Simulation summary

## Ba₃HfZrTiO₉ [P3m1], +1% (0001) biaxial strain
r2SCAN results
remark: without LO-TO splitting
highest zone-center phonon frequency: 772 cm⁻¹

## Sc6WO12 [R-3], +1.8% shear strain between [1-100] and [0001]
r2SCAN results
remark: without LO-TO splitting
highest zone-center phonon frequency: 840 cm⁻¹

## Sn3S2Se4 [P3m1], -0.5% uniaxial strain along [0001]
SevenNet-l3i5+D3(BJ) (machine-learned potential) results
remark: without LO-TO splitting
highest zone-center phonon frequency: 298 cm⁻¹

## SnS [P6₃mc], same cell size and shape as SnSe
r2SCAN+rVV10 results
remark: without LO-TO splitting
highest zone-center phonon frequency: 268 cm⁻¹

## sinoite (Si₂N₂O)
PBEsol results
remark: without LO-TO splitting
highest zone-center phonon frequency: 1059 cm⁻¹

## TaMoSi3C5 [R3m]
r2SCAN results
remark: without LO-TO splitting
highest zone-center phonon frequency: 835 cm⁻¹

## Pt₂Cu₂AsPS₄ [Cm], 4 GPa
MACE-MPA-0 (machine-learned potential) results
remark: without LO-TO splitting
highest zone-center phonon frequency: 417 cm⁻¹

## GaB₂As₃ [P3m1]
r2SCAN results
remark: without LO-TO splitting
highest zone-center phonon frequency: 668 cm⁻¹

## Li₃Sr₃P₂Sb [P-62m]
vdW-DF2 results
remark: without LO-TO splitting
highest zone-center phonon frequency: 313 cm⁻¹

## Zr₂N [I4₁/amd], +1.5% (001) biaxial strain
PBEsol results
remark: without LO-TO splitting
highest zone-center phonon frequency: 554 cm⁻¹

## WSSe [P3m1]
GFN1-xTB (tight binding) results
remark: doubtful: it relaxed to a cell whose proportions differ from the given one's by over 8%; without LO-TO splitting
highest zone-center phonon frequency: 442 cm⁻¹
measured: WSSe (P3m1): highest zone-centre phonon = 422 cm⁻¹ (film, 1 layer, 10 K, Raman)

## MgTaIr₂ [Pmmm]
PET-MAD-S 1.6 (machine-learned potential) results
remark: without LO-TO splitting
highest zone-center phonon frequency: 343 cm⁻¹

## thortveitite-type In₂Ge₂O₇ [C2/m], +1.5% (001) biaxial strain
PBEsol results
remark: without LO-TO splitting
highest zone-center phonon frequency: 969 cm⁻¹

## Ti₂VC₂Si [P6₃mc]
PBEsol results
remark: without LO-TO splitting
highest zone-center phonon frequency: 696 cm⁻¹

## Ca3As2P [P-62m], +1.5% uniaxial strain along [0001]
r2SCAN results
remark: without LO-TO splitting
highest zone-center phonon frequency: 405 cm⁻¹

## Ba₃BeN₂Se [P4/mmm]
LDA results
remark: without LO-TO splitting
highest zone-center phonon frequency: 1136 cm⁻¹